Simulation summary

Cd2SrAs2 (P-3m1) by HSE06 hybrid DFT → theoretical Eg 1.01 eV
MgHfHg6 (P-6m2) by DFT (PBEsol) → theoretical Eg 0.00 eV
GeSi2 (P3m1), -3% [0001] uniaxial strain, lateral dimensions fixed by GW (G0W0 from PBE) → theoretical Eg 0.62 eV
15R-ZnS (R3m), at p = 6 GPa by HSE06 hybrid DFT → theoretical Eg 3.82 eV [measured: ZnS (β, zincblende, F-43m) at ambient pressure: band gap 3.84 eV]
ReWS2Te2 (P-6m2), lattice fixed to that of VReS2Te2 by rev-vdW-DF2 → theoretical Eg 0.00 eV
berlinite-type GaPO4 by WC → theoretical Eg 4.77 eV [measured: band gap 7.1 eV]
AlTaO4 (Cmmm) by r2SCAN meta-GGA → theoretical Eg 2.33 eV
Fe2MgO4 (I41/amd) by DFT (PBEsol) → theoretical Eg 0.00 eV
NiW2 (Fm-3m) by PBEsol+SOC → theoretical Eg 0.00 eV
MoNbS3Se (P3m1), biaxially strained by +3.6% in the (0001) plane by r2SCAN+rVV10 → theoretical Eg 0.00 eV
SnZnO2 (P4mm) by HSE06@PBE → theoretical Eg 2.19 eV
SnSe2O6 (Pa-3), +0.75% uniaxial strain along [001] by DFT (PBEsol) → theoretical Eg 2.89 eV
SnAuAg2 (Pm) by r2SCAN+D3(BJ) → theoretical Eg 0.00 eV
Bi3SbTe6, sheet by PW91 → theoretical Eg 0.89 eV
TiHfO4 (I-4m2) by r2SCAN meta-GGA → theoretical Eg 2.64 eV [measured: TiHfO4 (orthorhombic, Pbcn): optical gap 3.42 eV (nanostructure, nanocrystalline sputtered film, allowed indirect transition, optical transmission)]
NiCoB2 (Amm2), +3% biaxial (001) strain at constant perpendicular cell length by BLYP → theoretical Eg 0.00 eV
LiAsO2 (R-3m), lattice fixed to that of LiSbO2 by HSE06@PBE → theoretical Eg 1.53 eV
Cd8S5Se3 (P3m1) by HSE06@PBE → theoretical Eg 1.56 eV
Cu2SeTe (P-6m2), ε_[0001] = +0.8%, uniaxial by DFT (PBE) → theoretical Eg 0.00 eV
Sr2LiRbCl6 (P4/mmm), at p = 3 GPa by r2SCAN meta-GGA → theoretical Eg 4.82 eV
GaBePt2 (Fm-3m) by MS2 → theoretical Eg 0.00 eV
MgNaP (P63mc) by HSEsol → theoretical Eg 1.46 eV
half-Heusler NiHfSi, +3% biaxial (001) strain at constant perpendicular cell length by GW (G0W0 from PBE) → theoretical Eg 1.12 eV
InGaAl2Sb4 (P3m1), -3% biaxial strain in the (0001) plane by PBE+D2 → theoretical Eg 0.16 eV